Simulation summary

## Zr$_3$AlN (space group Cmcm, no. 63), (130) facet
r2SCAN results
remark: on (130), with the saddle 0.38 eV below the gas
activation barrier E$_a$ for dissociative adsorption of H$_2$(g) calculated with the r2SCAN functional: 0 eV

## Ac2O3 (space group Ia-3)
r2SCAN results
cell volume per atom: 20.6 Å3/atom
experiment: Ac2O3 (P-3m1): volume 18.16 Å³/atom (diffraction)

## CaMoO$_4$ (space group C2/m, no. 12)
r2SCAN results
energy gain upon hole self-trapping: 0.825 eV
separation between the STH level and the top of the valence band: 2.57 eV

## Sr$_5$CaO$_6$ (space group C2/m, no. 12)
r2SCAN results
density: 4.78 g/cm^3
energy relative to competing phases: 17 meV atom⁻¹
cohesive energy per atom: 5.34 eV/atom

## Cd$_3$ZnO$_4$ (space group Pmn2$_1$, no. 31)
r2SCAN+rVV10 results
cell volume per atom: 14.8 Å3/atom

## RbAuPb$_3$ (space group I4mm, no. 107)
r2SCAN+rVV10 results
cell volume per atom: 31.7 Å3/atom

## clinopyroxene MgGeO$_3$ (space group C2/c, no. 15), (130) facet
r2SCAN results
surface energy: 1.13 J/m2

## TlCu$_2$O$_2$ (space group Pbcm, no. 57)
r2SCAN results
shear modulus: 15 GPa
E: 41 GPa

## AgAuS (space group P21/m), (100) surface
the study of adsorption in HSE06+D4 (starting from r2SCAN's structures) results
ΔE_O* (HSE06+D4): 2.64 eV
ΔE_S* (HSE06+D4): 0.85 eV
HSE06+D4 adsorption energy difference (O minus S): 1.788 eV

## L12 Pt3Ag (space group Pm-3m), (111) surface
r2SCAN results
surface energy: 1.44 J/m2

## Ta$_2$V$_3$Si (space group P6$_3$/mmc, no. 194)
PBEsol results
shear modulus: 80 GPa
E: 214 GPa

## YRhO3 (space group Pnma), (010) surface
PBEsol results
remark: may be polar
surface energy: 1.94 J/m2

## SrGe$_4$O$_9$ (space group P321, no. 150)
HSEsol results
E$_f$: -2.05 eV/atom

## SrTi2O5 (space group Cmcm)
r2SCAN results
E$_f$: -3.36 eV/atom

## NbAl$_2$ (space group P6$_3$/mmc, no. 194)
r2SCAN results
shear modulus: 93 GPa
E: 232 GPa

## MgO
r2SCAN0 results
E$_f$: -3.02 eV/atom
experiment: formation enthalpy -601.24 kJ/mol (periclase, 298.15 K)

## HgInPSe (space group R3m, no. 160)
r2SCAN+rVV10 results
E$_f$: -0.31 eV/atom

## LiLa(CN$_2$)$_2$ (space group P2$_1$/m, no. 11)
r2SCAN+rVV10 results
compression modulus: 84 GPa

## Ca$_3$Ag$_2$Zn$_2$P$_4$ (space group P$\bar{3}$m1, no. 164)
r2SCAN results
cell volume per atom: 20.2 Å3/atom

## CaNi2Si2 (space group I4/mmm)
r2SCAN results
shear modulus: 63 GPa
E: 159 GPa

## Pb$_{23}$FeSn$_8$Te$_{32}$ (space group Cm, no. 8)
r2SCAN+rVV10 results
cell volume per atom: 33.5 Å3/atom

## Nd$_2$InTe (space group Fm$\bar{3}$m, no. 225)
r2SCAN results
remark: 4f moments left out; the magnetic order is undecided
net magnetization: 0.03 μ_B/atom

## Ga$_2$BiAs (space group P$\bar{4}$m2, no. 115)
r2SCAN+rVV10 results
density: 6.57 g/cm^3
energy relative to competing phases: 68 meV atom⁻¹
cohesive energy per atom: 3.07 eV/atom
DOS at E$_F$: 0.01 per eV per atom

## Nd$_3$Ru$_2$Ga$_3$ (space group Cmcm, no. 63), (010) facet
RPBE results
energy of hydrogen adsorption with the revised Perdew–Burke–Ernzerhof (RPBE) functional: -0.631 eV
ΔE_CO* (RPBE): -2.01 eV
ΔE(*H) − ΔE(*CO) (GGA-RPBE): 1.38 eV

## Al8SiO14 (space group Pmc21)
HSE06 results
theoretical energy band gap: 5.12 eV

## Ba$_2$MnZn$_2$As$_2$O$_2$ (space group I4/mmm, no. 139), (105) facet
r2SCAN results
work function φ: 2.66 eV

## CaLaCrVO$_6$ (space group Pc, no. 7)
r2SCAN+U results
net magnetization: 0.00 μ_B/atom

## K4CaI6 (space group R-3c)
r2SCAN+rVV10 results
density: 3.49 g/cm^3
energy relative to competing phases: 14 meV atom⁻¹
cohesive energy per atom: 3.06 eV/atom

## LiSrP (space group P6$_3$/mmc, no. 194)
HSE06 results
theoretical smallest direct band-gap energy E$_g$,dir: 2.17 eV
theoretical band gap including spin-orbit coupling: 2.05 eV
density: 3.15 g/cm^3
energy relative to competing phases: -65 meV atom⁻¹

## CuMgInTe$_3$ (space group Cm, no. 8)
r2SCAN+rVV10 results
donor level depth E$_C$ − E$_D$ (hydrogenic model): 14.5 meV
hydrogenic donor radius: 46.3 Å
ε$_{static}$ (point-charge screening): 10.7

## BiAuMo$_2$O$_8$ (space group C2/m, no. 12)
r2SCAN+rVV10 results
conduction-band density of states effective mass: 4.56 m_e
valence-band DOS effective mass: 3.44 m_e
minimum energy separation to the next conduction band for states near the CBM: 0.00 eV
minimum directional electron effective mass: 1.58 m_e
effective electron mass m$_n$* in the direction of largest mass: 4.90 m_e
energy separation between the CBM and the opposite-spin conduction band edge: 0.00 eV

## KLiF2 (space group C2/c)
r2SCAN+rVV10 results
net magnetization: 0.00 μ_B/atom